DFT results

MACE-MPA-0 (machine-learned potential) run on iron oxide Fe3O5 (space group Amm2, No. 38), sheared by +4.5% between the [010] and [100] axes (remark: doubtful) finished: E_strain = 6.004 meV/atom, tangential stress = 3.540 GPa
DFT (PBE) run on Ta2O5 (tantalum(V) oxide) (space group Pbam, No. 55), sheared by +3.6% between the [100] and [010] axes finished: conduction-band effective mass = 0.72 m_e
DFT (PBEsol) run on HfS2 (hafnium disulphide), 2D sheet, both in-plane lattice constants changed by +1.5% finished: frequency of the lowest Γ-point optical mode (negative values denote imaginary frequencies) = 146.2 1/cm
DFT (PBEsol) run on WSeTe, sheet, +1% uniaxial strain in its plane, at right angles to a shortest lattice vector finished: directionally averaged hole effective mass (harmonic mean) = 0.438 m_e, E_strain = 0.988 meV/atom, σ_2D (uniaxial, tensile positive) = 1.060 N/m
DFT (PBE) run on lithium copper tungsten oxide Li2CuW2O8 (space group P-1, No. 2), uniaxial strain ε = +3% along [100] finished: atomic volume = 11.5 Å³/atom; vs experiment: unstrained Li2CuW2O8 (P-1): volume 10.64 Å³/atom (diffraction)
PET-OMAD-S (machine-learned potential) run on TiVC2 (space group R-3m), +2% biaxial strain in the (11-20) plane, other dimensions held finished: E_strain = 13.13 meV/atom, mean in-plane normal stress in the tension-positive convention = 11.12 GPa
DFT (PBE) run on rock-salt titanium mononitride, -1.5% (001) biaxial strain (remark: without LO-TO splitting) finished: highest Γ-point phonon frequency = 553 1/cm
DFT (PBE) run on BiGaSe2Te, sheet finished: calculated minimum vertical band gap = 0.532 eV
GW (G0W0@LDA) run on BaZrO2Se (space group P4/mmm, No. 123) finished: calculated energy band gap = 2.67 eV
DFT (PBE) run on corundum-type gallia finished: atomic volume = 10.2 Å³/atom; vs experiment: Ga2O3 (C2/m): volume 10.44 Å³/atom (273 K, diffraction)
DFT (PBE) run on Mn-Fe-Pt compound MnFePt (space group Fmm2, No. 42), uniaxial strain ε = -1.5% along [001] finished: calculated energy band gap = 0.00 eV
DFT (PBE) run on dhcp copper finished: atomic volume = 12.0 Å³/atom; vs experiment: Cu (Fm-3m): volume 11.58 Å³/atom (diffraction)
DFT (PBE) run on rock-salt MgSe (space group Fm-3m) finished: atomic volume = 20.9 Å³/atom
GFN1-xTB (tight binding) run on ordered Si0.5Ge0.25Sn0.25 (space group P3m1, No. 156), uniaxial strain ε = +0.5% along [0001] finished: atomic volume = 25.0 Å³/atom
DFT (PBE) run on NaLaRu2O6 (space group Amm2), +3% biaxial strain in the (001) plane, other dimensions held finished: ⟨d_NN⟩ = 2.123 Å, shortest O–neighbor distance in the first coordination shell = 1.902 Å, longest O–X distance (X = first-shell neighbor) = 2.106 Å
DFT (PBEsol) run on Cr3NaN (space group P-4m2) finished: DOS near E_F (about ±0.4 eV) = 0.813 states/eV per atom, largest single-site spin moment (m_max) = 2.634 μ_B
r2SCAN meta-GGA run on Mn-Fe-Co compound MnFeCo (space group I4mm, No. 107) (remark: doubtful: it includes the strain energy of another functional's geometry) finished: ΔH_f = 0.21 eV/atom
PBE+D3(BJ) run on β-bismuth(I) iodide (space group C2/m, No. 12), +4.5% (001) biaxial strain finished: E_strain = 17.73 meV/atom, mean in-plane normal stress in the tension-positive convention = 1.474 GPa
r2SCAN+D4 run on magnesium zinc oxide Mg2ZnO3 (space group P-3m1, No. 164), +2.4% (0001) biaxial strain finished: atomic volume = 9.7 Å³/atom
r2SCAN meta-GGA run on PbCdSeTe (space group R3m, No. 160), uniaxial strain ε = -1.5% along [11-20] finished: E_strain = 1.194 meV/atom, uniaxial normal stress (compression negative) = -0.849 GPa
DFT (PBEsol) run on CsCl-type AgCd finished: atomic volume = 18.1 Å³/atom; vs experiment: volume 18.46 Å³/atom (diffraction)
PBEsol+U run on barium titanium tin oxide Ba2TiSnO6 (space group P4/mmm, No. 123) finished: conduction-band effective mass = 0.31 m_e
DFT-LDA run on InTe (space group P63/mmc) (remark: doubtful: the gap is so narrow that the bands may be crossed or inverted) finished: calculated energy band gap = 0.13 eV; vs experiment: InTe (P63/mmc): band gap 1.8 eV (film, 2 layers, scanning tunnelling spectroscopy)
HSEsol run on ordered CoGe0.25Si0.75 (space group R3, No. 146), +1.5% biaxial (0001) strain at constant perpendicular cell length finished: calculated energy band gap = 0.00 eV